GaVO4 [P21/c]; r2SCAN; theoretical band gap 3.83 eV
SiPF7 [P1]; r2SCAN+rVV10; theoretical band gap 6.38 eV
Cd2PrNaS4 [P-3m1, #164]; HSE06 (remark: 4f levels left out); theoretical band gap 2.71 eV
ScLi2Cs3Cl2F6 [P-3m1, #164]; HSE06; theoretical band gap 6.57 eV
Be4Si11H21 [P-1, #2]; r2SCAN; theoretical band gap 2.67 eV
Ti3Mg2O8 [C2/m, #12]; r2SCANh; theoretical band gap 3.85 eV
TaLi3Te4 [P-43m, #215]; HSE06; theoretical band gap 2.49 eV
Hf4CN3 [P6_3mc, #186]; r2SCAN; theoretical band gap 0.00 eV
BeCaO2 [P3_121, #152]; an optimally tuned hybrid; theoretical band gap 8.25 eV
MnMgS2 [P-4m2, #115]; r2SCAN; theoretical band gap 2.98 eV
CdSbAs [I212121]; r2SCAN; theoretical band gap 0.22 eV
clinopyroxene ZnSiO3; DD-r2SCANH with spin-orbit coupling; theoretical band gap 7.43 eV
Sn5TlIr4TiSc4Li5 [I-4, #82]; r2SCANh; theoretical band gap 1.48 eV
CaTeO4 [Pbcn, #60]; r2SCAN; theoretical band gap 3.22 eV
LaC6 [P6/mmm]; r2SCAN; theoretical band gap 0.00 eV
ordered Hg0.5Cd0.5Te [R3m, #160]; HSE06; theoretical band gap 0.54 eV
HfCuTlSe3 [Cmcm, #63]; r2SCAN+rVV10; theoretical band gap 0.70 eV
WVSe2S2 [P-6m2, #187]; HSE06; theoretical band gap 0.00 eV
BaSbO3 [I4/m, #87]; HSE06; theoretical band gap 1.49 eV [measured: BaSbO3 (breathing-distorted cubic perovskite, Fm-3m): smallest direct gap = 2.54 eV (powder, 300 K, diffuse reflectance spectroscopy)]
Hf2MgLuN4 [I-4m2, #119]; r2SCAN; theoretical band gap 0.00 eV
RhCoSe3 [Pna2_1, #33]; HSE06; theoretical band gap 0.32 eV
Ga2GeTe [I-42d]; r2SCAN; theoretical band gap 0.69 eV
Zr2O3S [P4/nmm, #129]; r2SCAN+rVV10; theoretical band gap 2.22 eV
wolframite-type MoNiO4; r2SCAN+U; theoretical band gap 2.46 eV [measured: band gap = 1.7 eV (polycrystal, 295 K, optical reflectance edge)]